DFT results

wolframite-type InVO4 (P2/c) was studied in DD-RSH-CAM, where its computed band gap equals 4.0 eV.
Within r2SCAN, ScNb2Mg (P4/mmm, #123) is found to have a lowest optical phonon at the zone centre (negative if imaginary) of 145.8 cm⁻¹.
Within WC, CaLaPdZn (Amm2, #38) is found to have a density of states within about 0.2 eV of the Fermi level of 0.758 states/eV per atom and a mean Fermi velocity of 3.262 10⁵ m/s.
Within PET-OMat-S (machine-learned potential), Li2AgAsS4 (I-42m, #121) (+3% isotropic strain within the (100) plane) is found to have a volume of 22 Å³/atom.
ZrSn2Se4Te2 (P3m1, #156) (+0.75% isotropic strain within the (0001) plane) was studied in r2SCAN+D3(BJ), where its lowest optical phonon at the zone centre (negative if imaginary) equals 16.62 cm⁻¹.
Within vdW-DF2, AlInGaBAs4 (Pm) (at 6 GPa) is found to have a lowest optical phonon at the zone centre (negative if imaginary) of 46.04 cm⁻¹.
3R-TaS2 (R3m) (+2% biaxial strain in the (0001) plane, other dimensions held) was studied in rVV10, where its lowest optical phonon at the zone centre (negative if imaginary) equals 203.8 cm⁻¹.
Cu2TeCl6 (R-3) was studied in LDA (remark: without LO-TO splitting), where its highest zone-center phonon equals 293 cm-1.
Within PBEsol, Ni2Zn2Ge (P-3m1) is found to have a resistivity times mean free path, ρλ (in the basal plane) of 7.915 10⁻¹⁶ Ω m², a resistivity times mean free path, ρλ (along c) of 12.34 10⁻¹⁶ Ω m², a Poisson's ratio (Hill average) of 0.315, a longitudinal speed of sound in a polycrystal of 5.247 km/s, a transverse speed of sound in a polycrystal of 2.726 km/s and an elastic Debye temperature of 383.2 K.
Within PBEsol0, CdCu2GeTeSe3 (Cm) (on the lattice of MgCu2GeTeSe3) is found to have a computed smallest direct gap of 1.352 eV.
ZrHf2SSe5 (P3m1) (at 1.5 GPa) was studied in r2SCAN+rVV10, where its lattice constant a equals 3.719 Å, its lattice constant c equals 17.93 Å, its density equals 6.765 g/cm³, its mean distance to the nearest neighbour equals 2.638 Å, its shortest distance from Hf to its first shell of neighbours equals 2.657 Å and its longest distance from Hf to its first shell of neighbours equals 2.657 Å.
Within r2SCAN, SnGe6C (P3m1) is found to have a density of states within about 0.2 eV of the Fermi level of 0.158 states/eV per atom.
Within HSE06+D3(BJ), CdAsSe3 (R-3, #148) is found to have a formation energy of -0.3 eV/atom.
Ba3STe2 (P-3m1, #164) was studied in PET-OMat-S (machine-learned potential), where its lowest optical phonon at the zone centre (negative if imaginary) equals 51.32 cm⁻¹.
Experiment gives ScSbNi2O6 (R3) a = 5.163, c = 14.008 Å (powder, 20 K, synchrotron X-ray diffraction). ScSbNi2O6 (R3, #146) was studied in r2SCAN (remark: not the ground state), where its lattice constant a equals 5.166 Å, its lattice constant c equals 14.04 Å, its density equals 5.836 g/cm³ and its mean distance to the nearest neighbour equals 2.007 Å.
BeMgZn2S4 (P-42m, #111) (-1.5% biaxial (100) strain at constant perpendicular cell length) was studied in r2SCAN, where its lowest optical phonon at the zone centre (negative if imaginary) equals 92.88 cm⁻¹, its mean electronic relative permittivity equals 4.906 and its long-wavelength refractive index (mean over directions) equals 2.215.
In experiments on CdSe0.4Te0.6 (alloy), the band gap is 1.32 eV (minimum of gap versus composition). Within HSE06, ordered CdSe0.4Te0.6 (R3m, #160) is found to have a computed band gap of 1.0 eV.
Within MACE-MPA-0+D3(BJ) (machine-learned potential), MgZn5Te2Se4 (Cm, #8) is found to have a volume of 25 Å³/atom.
Within HSE06, W2CuAl (Pmmm, #47) is found to have a computed band gap of 0.0 eV.
Within r2SCAN+SOC, Zr4N (Pm-3m, #221) is found to have a density of states within about 0.2 eV of the Fermi level of 0.842 states/eV per atom.
InB3N4 (P-43m, #215) was studied in PBEsol, where its longitudinal speed of sound in a polycrystal equals 9.520 km/s, its transverse speed of sound in a polycrystal equals 5.346 km/s and its elastic Debye temperature equals 886.1 K.
Within r2SCAN, CsCl-type YAg (remark: doubtful: two programs disagree under PBEsol) is found to have a resistivity at 300 K of 17 μΩ cm.
ordered Mg0.25Zn0.75Se0.75Te0.25 (Pmm2, #25) (lattice fixed to that of CdZn3Se3Te) was studied in PBEsol (remark: without LO-TO splitting), where its highest zone-center phonon equals 307 cm-1.
In experiments on HO (P41212) at ambient pressure, the volume is 8.24 Å³/atom (diffraction). Within vdW-DF-cx, solid hydrogen peroxide (HO) (P41212, #92) (P = 4 GPa) is found to have a volume of 6 Å³/atom.